First-principles data

crystal, symmetry, system, method, result, lab value
SrCa2As2, P-3m1, -, r2SCAN, elastic Debye temperature θD 274.3 K, -
orthorhombic ZrMo2O8 (zirconium molybdate), "Pmn21, #31", [010] axis strained uniaxially by -1%, PBEsol, average volume per atom 17.9 Å³ per atom, unstrained ZrMo2O8 (Pmn21): volume 17.87 Å³/atom (diffraction)
monoclinic CuF3 (copper(III) fluoride), "C2/m, #12", -2.4% (001) biaxial strain, r²SCAN+D3(BJ), lowest optical-branch frequency at the BZ center (negative for an imaginary mode) 169.2 cm-1, -
Cu3TaS4, P-43m, -, PBEsol, average volume per atom 18.2 Å³ per atom, -